## Co2HfSi2 (I4/mmm, no. 139), titanium dopant on a hafnium site, 1 in every 5 substituted
DFT (r2SCAN) results
lattice parameter along the a axis: 3.685 Å
c: 9.555 Å
mean distance between the dopant and its 16 nearest neighbours: 2.929 Å
relative change in volume per atom: -0.728 %

## silver aluminum ditelluride (I-42d, no. 122), gallium dopant on an aluminum site, 1 in every 8 substituted
DFT (r2SCAN) results
lattice parameter along the a axis: 6.377 Å
c: 12.09 Å
mean distance between the dopant and its 4 nearest neighbours: 2.643 Å
relative change in volume per atom: -0.001 %

## Fe12PtPd3 (Im-3m), Au substituting for Pd, 1 in 6
DFT-PBEsol results
lattice parameter along the a axis: 7.355 Å
mean distance between the dopant and its 12 nearest neighbours: 2.618 Å
relative change in volume per atom: 0.399 %

## wurtzite-stannite CZSiS, gallium dopant on a copper site, 12.5% Ga-doped
hybrid DFT (HSE06) results
lattice parameter along the a axis: 7.339 Å
unit-cell parameter b: 6.616 Å
c: 6.197 Å
mean distance between the dopant and its 4 nearest neighbours: 2.607 Å
relative change in volume per atom: 2.598 %

## KMgBi (P4/nmm)
DFT (r2SCAN) results
lattice parameter along the a axis: 4.894 Å
c: 8.400 Å
experiment: a = 4.881, c = 8.382 Å

## SrCa2Pd2 (P4/mbm, no. 127)
DFT (r2SCAN) results
lattice parameter along the a axis: 8.012 Å
c: 4.166 Å
ρ_calc: 4.727 g/cc
avg. NN distance rNN: 3.001 Å
shortest interatomic distance: 2.844 Å

## Sc3Cu4Ge4 (C2/m, no. 12)
DFT (r2SCAN) results
lattice parameter along the a axis: 7.641 Å
unit-cell parameter b: 13.28 Å
c: 4.006 Å

## Cu3Ti-type Cu3Sn
DFT (r2SCAN) results
lattice parameter along the a axis: 4.280 Å
unit-cell parameter b: 5.477 Å
c: 4.788 Å
ρ_calc: 9.153 g/cc
avg. NN distance rNN: 2.609 Å
shortest interatomic distance: 2.578 Å
experiment: a = 4.32, b = 5.49, c = 4.74 Å (diffraction, on the paper's own axes), density 8.9 g/cm³ (orthorhombic Cu3Ti type)

## Co2NiCu3Al6 (Cm, no. 8), zinc dopant on a copper site (site 2 of 3), 1 in every 9 substituted
DFT-PBEsol results
lattice parameter along the a axis: 8.179 Å
unit-cell parameter b: 5.800 Å
c: 6.487 Å
mean distance between the dopant and its 14 nearest neighbours: 2.701 Å
relative change in volume per atom: 0.638 %

## NiAs-type titanium(II) selenide (P6_3/mmc, no. 194), rhenium dopant on a titanium site, 1 in every 18 substituted
DFT (r2SCAN) results
lattice parameter along the a axis: 3.429 Å
c: 6.710 Å
mean distance between the dopant and its 6 nearest neighbours: 2.597 Å
relative change in volume per atom: -0.411 %

## β-GaSe (P63/mmc), Co substituting for Se, 1 in 16
r2SCAN+D3(BJ) results
lattice parameter along the a axis: 3.737 Å
c: 15.62 Å
mean distance between the dopant and its 3 nearest neighbours: 2.470 Å
relative change in volume per atom: -3.976 %

## VNCl4 (P-1, no. 2), carbon dopant on a nitrogen site, 1 in every 6 substituted
r2SCAN+D3(BJ) results
lattice parameter along the a axis: 5.911 Å
unit-cell parameter b: 7.037 Å
c: 7.647 Å
mean distance between the dopant and its 2 nearest neighbours: 1.676 Å
relative change in volume per atom: 0.208 %